First-principles data

hybrid DFT (HSE06) gives Cl2Hg3O in Imma a calculated min. direct gap of 1.78 eV. DFT (r2SCAN) predicts that MgMnNi4 in F-43m has a largest atomic magnetic moment of 4.01 Bohr magnetons, a μ_0M_s of 0.95 T, an unsigned degree of spin polarisation at E_F of 56 % and an E(lowest non-FM order) − E(FM) of 32 meV per magnetic atom. DFT (r2SCAN) gives CaCo4As3 in P4/mmm a total magnetic moment per atom of 0.0 μB/atom. DFT-PBEsol gives LiMnNaO2 in I212121 a density of 3.42 g/cm³. DFT-PBE predicts that FePW in P-62m has a volume of 12 Å3/atom. DFT (r2SCAN) gives TiMn3P2 in Pmn21 a total magnetic moment per atom of 0.0 μB/atom. Experimentally, GeI2 (P-3m1) has a formation enthalpy of -77.83 kJ/mol, or -0.2689 eV/atom (powder, 298 K, solution calorimetry). DFT (r2SCAN) predicts that GeI2 in Fd-3m has a formation energy per atom of -0.3 eV per atom. DFT (r2SCAN) gives BaCo2OS2 in Pmmn a formation energy per atom of -1.4 eV per atom. r2SCAN+rVV10 gives ClMn2N in Pna21 a largest atomic magnetic moment of 3.61 Bohr magnetons, a μ_0M_s of 0.00 T and an E(lowest non-FM order) − E(FM) of -331 meV per magnetic atom. r2SCAN0 gives O7SSi2 in C2 a calculated min. direct gap of 8.89 eV, a density of 2.29 g/cm³ and a formation energy ΔE_cp relative to the most competing phases of -28 meV atom⁻¹. r2SCAN+rVV10 predicts that GeNa2S4Zn in Pc has a formation energy per atom of -1.0 eV per atom. r2SCAN+U gives Ba2Co2O5 in C2/c a largest atomic magnetic moment of 2.63 Bohr magnetons, a μ_0M_s of 0.00 T and an E(lowest non-FM order) − E(FM) of -171 meV per magnetic atom.